Computed values

When LiOH (R3m) is calculated with MACE-MPA-0+D3(BJ) (machine-learned potential), the heat of formation is -1.7 eV atom⁻¹. As measured, LiOH (tetragonal, P4/nmm) has a formation enthalpy of -484.9 kJ/mol (298 K). When O3-NaCoO2 (R-3m) is calculated with DFT (PBEsol) (remark: without LO-TO splitting), the top zone-centre optical mode is 577 cm⁻¹. Experiment gives NaCoO2 (R-3m) a highest zone-centre phonon of 586 cm⁻¹ (powder, Raman scattering). We ran MACE-MPA-0 (machine-learned potential) on Fe5Co2 (Fmmm) and found that its frequency of the lowest Γ-point optical mode (negative values denote imaginary frequencies) is 63.64 cm⁻¹. We ran GW (G0W0 from LDA) on rutile HfO2 (P42/mnm) and found that its calculated minimum direct band gap is 5.803 eV. As measured, HfO2 (phase not stated) has a smallest direct gap of 5.9 eV. We ran HSEsol on GeC7 (P-43m) and found that its calculated minimum direct band gap is 3.435 eV. We ran revTPSS on VWSe4 (Cmmm) and found that its DOS at the Fermi level is 0.792 states/eV per atom, its spin polarization near the Fermi level is 11.81 % and its highest spin moment of any atom is 1.025 μ_B. We ran DFT (LDA) on SbTe4 (P4/mcc) and found that its heat of formation is 0.1 eV atom⁻¹. When SnZnCdO4 (Pmma) is calculated with RPBE, the calculated minimum direct band gap is 0.606 eV.